Simulation summary

PdCo5 (P-6m2), +2.4% biaxial strain in the (11-20) plane, other dimensions held by GGA-PBE => calculated band gap 0.00 eV
PtPdTe4 (C2/m), -1.6% biaxial strain in the (001) plane by GGA-PBEsol => calculated band gap 0.00 eV
ZrMo2O8 (P-3m1, trigonal) by HSE06@PBE => calculated band gap 4.91 eV
Cs2SnPCl (P-6m2, hexagonal) by r²SCAN => calculated band gap 0.00 eV
Hf2N2S (P6_3/mmc, hexagonal) by HSE => calculated band gap 1.84 eV
SnO2 (P42/nmc) by DFT-LDA => calculated band gap 0.64 eV; vs experimental value: SnO2 (rutile, P42/mnm): band gap = 3.59 eV
SnGe2N4 (R3m, rhombohedral), +2.4% equibiaxial strain in (0001) by DFT-LDA => calculated band gap 0.46 eV
W4Cr (R-3m, rhombohedral), -2% equibiaxial strain in (11-20) by AM05 => calculated band gap 0.00 eV
Hf2SnSiO8 (I-4m2, tetragonal) by HSE => calculated band gap 5.35 eV
Mg2PdAl (F-43m, cubic), using the Li2PdAl cell parameters by GGA-PBEsol => calculated band gap 0.00 eV
PaC (Fm-3m, cubic) by GGA-PBEsol => calculated band gap 0.00 eV
CrSi (P213), +1.5% uniaxial strain along [111] by GGA-PBEsol => calculated band gap 0.00 eV; vs experimental value: unstrained CrSi (P213): band gap = 0 eV (metallic, no gap)
InGa3Se2S2 (P3m1, trigonal), external pressure of 4.5 GPa by HSE06@PBE => calculated band gap 1.60 eV
YSc2N3 (Immm, orthorhombic), uniaxial [100] strain of -0.5% by GGA-PBEsol => calculated band gap 0.00 eV
Pb3NbPO8 (R3m), on the lattice of Pb3VPO8 by vdW-DF-cx => calculated band gap 2.84 eV
NaLaSi4 (Pmmm, orthorhombic) by GGA-PBE => calculated band gap 0.00 eV
NaLaSn2O6 (Fm-3m, cubic), external pressure of 10 GPa by r2SCAN0 => calculated band gap 5.54 eV
alpha-Na2MoO4 by GGA-PBE => calculated band gap 4.17 eV; vs experimental value: optical gap = 4.57 eV (absorption edge from [F(R)hv]^2 plot, UV-Vis diffuse reflectance)
Hg2O (Pn-3m), at 2 GPa by WC => calculated band gap 0.00 eV
Li2H6SeSO10 (P1, triclinic), +1.6% equibiaxial strain in (010) by HSEsol => calculated band gap 6.04 eV
AgP3 (Pm-3m) by GGA-PBE => calculated band gap 0.00 eV
CoNiO3 (R-3, rhombohedral), -4.5% equibiaxial strain in (0001) by GGA-PBE => calculated band gap 0.00 eV
Ga2NBr (P-6m2, hexagonal) by HSE => calculated band gap 1.11 eV
B2 RuAl (Pm-3m), +1.5% biaxial strain in the (111) plane, other dimensions held by TPSS => calculated band gap 0.00 eV; vs experimental value: unstrained RuAl (Pm-3m): band gap = 0 eV (metallic, no gap)